## Ag2In2Se3S [Pm]
DFT (PBEsol) results
DOS near EF (about ±0.2 eV): 0.056 states/eV per atom

## Au3AsSe4 [I-42m]
MACE-MPA-0 (machine-learned potential) results
highest phonon frequency at q = 0 for the cell used in the calculation: 174.7 cm^-1

## Pd4Au [Immm], +0.5% isotropic strain within the (010) plane
r2SCAN meta-GGA results
min. optical phonon freq. at Γ (imag. as negative): 62.95 cm^-1

## PdAg5 [Cmmm], +0.8% isotropic strain within the (100) plane
optB88-vdW results
DOS near EF (about ±0.2 eV): 0.261 states/eV per atom

## Cd2Hg2Se3Te [Pm]
r2SCAN meta-GGA results
volume per atom: 31 Å^3/atom

## ScHfZnCd [P4mm]
DFT (PBEsol) results
volume per atom: 19 Å^3/atom

## Sr2TiGeO6 [Fm-3m]
DFT (PBEsol) results
static dielectric constant ε0: 39

## Rb2Na2HfS4 [C222]
HISS+SOC results
volume per atom: 33 Å^3/atom

## PtPdTe3S [P3m1]
HSE06+D3(BJ) results
volume per atom: 21 Å^3/atom

## Na2Cu2ZrSe4 [C2/m]
SCAN0 results
calculated min. direct gap: 1.253 eV

## YZnGa [P6_3mc], at 4 gigapascals
r2SCAN meta-GGA results
DOS near EF (about ±0.2 eV): 0.132 states/eV per atom

## CsSr2Nb3O10 [P4/mmm]
r2SCAN+D3(BJ)-ATM results
volume per atom: 15 Å^3/atom
experimental value: volume 14.71 Å³/atom (diffraction)